Calculated properties

We ran DFT-PBEsol on FeCoPt$_{2}$ (space group Fm$\bar{3}$m) (remark: not the ground state) and found that its maximum local spin moment is 2.980 μB.
When a 2D sheet of TiCl$_{3}$ is calculated with DFT-PBE, the maximum local spin moment is 0.848 μB.
We ran DFT-PBEsol on KFeSe$_{2}$ (space group C2/c) (-1.5% isotropic strain within the (001) plane) and found that its maximum local spin moment is 2.675 μB, its strain energy is 1.681 meV/atom and its ⟨σ$_{∥}$⟩ (tension positive) is -0.647 GPa. Experiment gives unstrained KFeSe2 (C2/c) an ordered moment of 3 μB (for Fe, moment perpendicular to chain).
We ran DFT (r2SCAN) on V$_{4}$Fe$_{2}$O$_{9}$F$_{3}$ (space group P1) and found that its maximum local spin moment is 4.090 μB.
We ran PBEsol+U on CdCo$_{2}$O$_{3}$ (space group C2/m) and found that its maximum local spin moment is 2.698 μB.
When NaCr4AgO8 (space group Pmmn) is calculated with PBE+U, the maximum local spin moment is 2.940 μB.
When Sr$_{2}$InMnO$_{5}$F (space group Pmmm) is calculated with DFT-PBE (remark: not the ground state), the maximum local spin moment is 2.389 μB.
We ran DFT (r2SCAN) on CoTi2O4 (space group Fd-3m) and found that its maximum local spin moment is 2.460 μB.
We ran LAK on EuSrHfZrO6 (space group F-43m) and found that its maximum local spin moment is 6.513 μB.
When NaMnAs (space group P4/nmm) (-2.4% biaxial strain in the (110) plane) is calculated with DFT (LDA), the maximum local spin moment is 3.595 μB, the strain energy is 7.195 meV/atom and the ⟨σ$_{∥}$⟩ (tension positive) is -2.790 GPa. In experiments on unstrained NaMnAs (tetragonal Cu2Sb-type, P4/nmm), the ordered moment is 4 μB (powder, for Mn, neutron diffraction).
We ran DFT-PBEsol on orthorhombic PVO$_{4}$ (space group Cmcm) (remark: not the ground state) and found that its maximum local spin moment is 1.505 μB. As measured, it has an ordered moment of 0.8 μB (for V, 2 K, neutron powder diffraction).
We ran hybrid DFT (HSE06) on orthorhombic YCrO$_{3}$ (+3.6% [100]/[001] shear strain) (remark: not the ground state) and found that its maximum local spin moment is 2.854 μB. In the lab, unstrained YCrO3 (orthorhombic perovskite, Pnma) shows an ordered moment of 3 μB (for Cr, neutron diffraction).
We ran r2SCAN+rVV10 on Sr$_{2}$FeTeO$_{6}$ (space group Fm$\bar{3}$m) and found that its maximum local spin moment is 3.872 μB.
We ran DFT (r2SCAN) on Ba$_{3}$CdCrO$_{6}$ (space group R$\bar{3}$c) and found that its maximum local spin moment is 2.160 μB.
We ran hybrid DFT (HSE06) on RuBiO$_{3}$ (space group R$\bar{3}$) and found that its maximum local spin moment is 0.681 μB.
We ran DFT (LDA) on a 2D sheet of MnPS$_{3}$ (cell parameters taken from MnPSe$_{3}$) and found that its maximum local spin moment is 3.937 μB.
When MnCl$_{2}$ (space group C2/m) is calculated with optB86b-vdW, the maximum local spin moment is 4.424 μB.
When Lu$_{2}$MnS$_{4}$ thiospinel (under uniaxial strain of +0.5% in the [110] direction) is calculated with DFT-PBEsol, the maximum local spin moment is 4.220 μB, the strain energy is 0.107 meV/atom and the uniaxial stress (tension positive) is 0.362 GPa.
When CdMnTe$_{2}$ (space group R3m) is calculated with DFT-PBEsol (remark: not the ground state), the maximum local spin moment is 4.254 μB.
We ran PBE+U on Mn$_{4}$CdO$_{8}$ (space group R$\bar{3}$m) and found that its maximum local spin moment is 4.500 μB.
When Cr2TeO6 (space group P42/mnm) (+1.5% biaxial strain in the (001) plane, other dimensions held) is calculated with DFT-PBE (remark: not the ground state), the maximum local spin moment is 2.771 μB and the ⟨σ$_{∥}$⟩ (tension positive) is 5.854 GPa. In experiments on unstrained Cr2TeO6 (P42/mnm), the ordered moment is 2.45 μB (for Cr, at 4.2 K, by neutron diffraction).
When PbFe2F8 (space group I422) is calculated with DFT (r2SCAN), the maximum local spin moment is 4.260 μB.
When a 2D sheet of SnGeRhVTe$_{6}$ (in-plane strain: +2.4%, biaxial) is calculated with DFT-PBE, the maximum local spin moment is 1.806 μB, the strain energy is 9.420 meV/atom and the mean in-plane stress (σ$_{xx}$ + σ$_{yy}$)/2 (negative in compression) is 1.511 N/m.
When TiVO$_{3}$ (space group R$\bar{3}$) (+1% isotropic strain within the (11$\bar{2}$0) plane) is calculated with WC, the maximum local spin moment is 1.832 μB.